First-principles data

We ran DFT (LDA) on CdAsBr (space group No. 11) and found that its density of states within about 0.4 eV of the Fermi level is 0.073 states/eV per atom.
When Sr2OTe (space group No. 129) (at the lattice parameters of Ba2OTe) is calculated with DFT-r2SCAN, the mean distance from the Sr site to its first shell of neighbours is 2.601 Å.
When Hg2Zn4S3Se3 (space group P3m1) (-1% uniaxial strain along [0001]) is calculated with vdW-DF3-opt2, the computed band gap is 0.35 eV.
When RhPt5 (space group Cmmm) (+1.5% biaxial strain in the (010) plane) is calculated with DFT-HSE06, the computed band gap is 0.00 eV.
We ran DFT-PBEsol on Ba4H4ICl3 (space group I4mm) and found that its formation energy is -1.57 eV per atom.
We ran HSEsol on MgCdHg4Te6 (space group No. 156) and found that its computed band gap is 0.31 eV.
When KZrF5 (space group No. 71) (-1.5% (001) biaxial strain, out-of-plane dimension fixed) is calculated with DFT-PBEsol (remark: without LO-TO splitting), the highest zone-center phonon frequency is 593 cm⁻¹.
When Al2AsSb (space group P3m1) (at 1.5 GPa) is calculated with PBEsol on HSE06 bands+SOC, the electron mobility at 300 K (mean over directions) is 2961 cm²/(V s), the electron mobility at 300 K (in the basal plane) is 3233 cm²/(V s), the electron mobility at 300 K (along c) is 2417 cm²/(V s), the hole mobility at 300 K (mean over directions) is 681.1 cm²/(V s), the hole mobility at 300 K (in the basal plane) is 931.2 cm²/(V s) and the hole mobility at 300 K (along c) is 180.8 cm²/(V s).
We ran DFT-HSE06 on ZrTiPt2Si2 (space group P-4m2) (-3% biaxial strain in the (001) plane) and found that its computed band gap is 1.52 eV.
As measured, CeO2 (Fm-3m) has a volume of 13.18 Å³/atom (298 K, diffraction). We ran optPBE-vdW on ceria (CeO2) (space group Fm-3m) and found that its volume is 13.7 Å³ per atom.
We ran DFT (LDA) on NaLiAl2Te4 (space group No. 82) (remark: doubtful) and found that its mean electron effective mass is 0.61 electron masses.
We ran DFT (LDA) on Zr2TaIn (space group No. 123) and found that its density of states within about 0.2 eV of the Fermi level is 0.963 states/eV per atom and its mean Fermi velocity is 3.560 10⁵ m/s.
When Y4NiCu3 (space group No. 123) is calculated with DFT-r2SCAN, the volume is 20.3 Å³ per atom.
We ran DFT (LDA) on In4PAs2Sb (space group No. 111) and found that its lowest optical phonon at the zone centre (negative if imaginary) is 47.60 cm⁻¹.
When YHfNb2Ge2 (space group No. 99) is calculated with DFT-HSE06, the density of states within about 0.2 eV of the Fermi level is 0.536 states/eV per atom.
As measured, BaSi2 (high-pressure form, EuGe2 type, P-3m1) has a density of 4.26 g/cm³. As measured, unstrained BaSi2 (P-3m1) has a = 4.065, c = 5.347 Å (polycrystal, powder XRD). When trigonal BaSi2 (space group No. 164) (uniaxial strain ε = -1.2% along [0001]) is calculated with DFT-r2SCAN, the lattice constant a is 4.065 Å, the lattice constant c is 5.313 Å, the density is 4.225 g/cm³, the mean distance to the nearest neighbour is 2.727 Å, the shortest distance from Ba to its first shell of neighbours is 3.304 Å and the longest distance from Ba to its first shell of neighbours is 3.304 Å.
We ran rev-vdW-DF2 on PtPd2Al (space group No. 123) and found that its elastic Debye temperature is 327.8 K.
When GaAlN2 (space group No. 156) is calculated with BLYP (remark: doubtful: it includes the strain energy of another functional's geometry), the energy relative to the P-4m2 structure is -2.98 meV/atom.
We ran MACE-MPA-0 (machine-learned potential) on MgCaO2 (space group No. 59) and found that its volume is 11.9 Å³ per atom.
When BaSnZr2O6 (space group No. 44) is calculated with rSCAN (remark: doubtful: it includes the strain energy of another functional's geometry), the formation energy is -3.17 eV per atom.
As measured, NbO2 (I41/a) has a volume of 11.69 Å³/atom (diffraction). We ran MACE-MPA-0 (machine-learned potential) on NbO2 (space group No. 205) and found that its volume is 11.2 Å³ per atom.
We ran BEEF-vdW on ZnTe (space group No. 181) (biaxially strained by +2.4% in the (11-20) plane) and found that its energy relative to the unstrained cell is 7.954 meV/atom and its mean in-plane stress, positive in tension is 1.961 GPa.
Measurements on PbS (Fm-3m) find a highest zone-centre phonon of 65 cm⁻¹ (at 300 K). When PbS (space group No. 160) is calculated with vdW-DF-C09 (remark: without LO-TO splitting), the highest zone-center phonon frequency is 230 cm⁻¹.
We ran r²SCAN+D4 on Ba3MgO4 (space group No. 167) and found that its highest zone-centre vibration of the computed cell is 648.4 cm⁻¹.
When Ba2Sr2Ag (space group No. 123) is calculated with DFT-PBEsol, the resistivity at 300 K is 54.2 μΩ cm.
When PbSe (Fm-3m) is measured, the band gap is 0.27 eV (powder, diffuse reflectance). When rock-salt PbSe (space group Fm-3m) is calculated with DFT-HSE06, the computed band gap is 0.78 eV.
When Cd3HgS4 (space group No. 160) is calculated with AM05, the volume is 24.8 Å³ per atom.
We ran GFN1-xTB (tight binding) on Be4CdTe5 (space group No. 119) (uniaxial strain ε = +1.6% along [001]) and found that its volume is 23.8 Å³ per atom.
We ran optB86b-vdW on Au4S4IBr3 (space group No. 1) (remark: doubtful) and found that its hole mass (harmonic mean over directions) is 1.903 m_e.
We ran DFT-PBEsol on HfNb2N (space group No. 129) and found that its formation energy is -0.89 eV per atom.
When TiCuAl2 (space group No. 123) is calculated with DFT-HSE06, the lowest optical phonon at the zone centre (negative if imaginary) is 158.8 cm⁻¹.
We ran DFT-HSE06 on Zn2HfO4 (space group Imma) and found that its computed band gap is 3.91 eV.